DFT results

crystal, symmetry, functional, cell volume per atom [A^3/atom], expt.
rhombohedral Mg₂IrGa₃, R-3m, DFT (r2SCAN), 16.4, -
K8Co3O8, C2/m, r²SCAN+U, 20.5, -
Sc2ZrNiCu2Al3, Amm2, DFT (r2SCAN), 16.3, -
hexagonal Mg₃Pd₂PtGa₃, P-62m, DFT (r2SCAN), 16.9, -
orthorhombic DyPt₂Si, Pnma, DFT (r2SCAN), 17.4, -
Ba2SrCaPt, P4/mmm, DFT (r2SCAN), 47.4, -
monoclinic BaWO₃(SeO₃), P2₁/c, DFT (r2SCAN), 14.9, -
tetragonal MgPt₉In₂, P4/mmm, DFT (r2SCAN), 15.8, -
rhombohedral Li₂FePuO₆, R3, r²SCAN+U, 10.7, -
orthorhombic Mg₂Co₅Ge₄, Fmmm, DFT (r2SCAN), 14.7, -
cubic CaLa₃Rh, Pm-3m, DFT (r2SCAN), 37.3, -
tetragonal Rb₂RaU₂O₇, I4/mmm, r²SCAN+U, 18.5, -
BaAgZn2, Cmcm, DFT (r2SCAN), 25.1, -
hexagonal ZrTi₅Sn₃, P6₃/mcm, DFT (r2SCAN), 18.9, -
orthorhombic Zr₃Ti₂Rh₃, Immm, DFT (r2SCAN), 17.5, -
orthorhombic YIrB₄, Pbam, DFT (r2SCAN), 10.2, -
trigonal Cs₃Ag₂NpBr₉, P-3m1, r²SCAN+rVV10, 34.8, -
monoclinic CsRbTl₂Br₄, P2/m, r²SCAN+rVV10, 39.7, -
Fr3Cu2Br7, I4/mmm, r²SCAN+rVV10, 32.1, -
trigonal KAl(SeO₄)₂, P-3, DFT (r2SCAN), 14.1, -
tetragonal Sr₂Ir₃CuGe₄, P-4m2, DFT (r2SCAN), 18.9, -
LaPdCuSn2, P21/m, DFT (r2SCAN), 22.1, -
K3TlU2Te6, C2/m, r²SCAN+rVV10, 37.2, -
orthorhombic LiBC₄O₈, Pnma, DFT (r2SCAN), 11.3, "volume 11.37 Å³/atom (295 K, diffraction)"